Simulation summary

Calculations on CoGa₅Hf in P4/mmm, no. 123 with HISS yield a calculated band gap of 0.00 eV.
Calculations on Cu₃Sn in P6₃/mmc, no. 194 (+2.4% biaxial strain in the (11-20) plane) with PET-MAD-S 1.6 (machine-learned potential) yield a volume of 14.4 Å³/atom. Experiment gives unstrained Cu3Sn (Cmcm) a volume of 14.29 Å³/atom (293 K, diffraction).
Calculations on CoP₂PdZr₄ in Pm, no. 6 with DFT-LDA yield a calculated band gap of 0.00 eV.
With GGA-PBEsol, we obtain for CsCl-type GaRu (+1.5% biaxial strain in the (001) plane) a lowest optical phonon at the zone centre (negative if imaginary) of 211.4 cm⁻¹.
Calculations on Na2MnSnS4 in I-4 with GGA-PBEsol yield a largest spin moment on one atom of 4.095 μB and a median energy of the optical transitions of 5.006 eV.
Calculations on HgK₂SSe₃Si in Cm, no. 8 with DFT-LDA yield a calculated band gap of 0.37 eV.
With SCAN, we obtain for FeH₆Pb₂ in Fm3̄m, no. 225 a formation energy of 0.22 eV/atom.
With DFT-LDA, we obtain for ordered MgS₀.₈Te₀.₂ in I4̄, no. 82 a mean electron effective mass of 0.22 m_e.
With HSE06 hybrid DFT, we obtain for Al2BN2Sb in P3m1 (remark: doubtful: it includes the strain energy of another functional's geometry) a formation energy of -0.49 eV/atom.
With GGA-PBEsol, we obtain for C₂N₄Si in Pn3̄m, no. 224 (+3.6% biaxial strain in the (111) plane, other dimensions held) a median energy of the optical transitions of 5.712 eV, an energy relative to the unstrained cell of 35.50 meV/atom and a mean in-plane stress, positive in tension of 7.245 GPa.
Calculations on Ba4Pd in Pm-3m (on the lattice of Ba4Ni) with GGA-PBEsol yield a bulk modulus of 19 GPa.
Calculations on Ba3Lu2Se6 in I4/mmm with MACE-MPA-0 (machine-learned potential) yield a volume of 33.6 Å³/atom.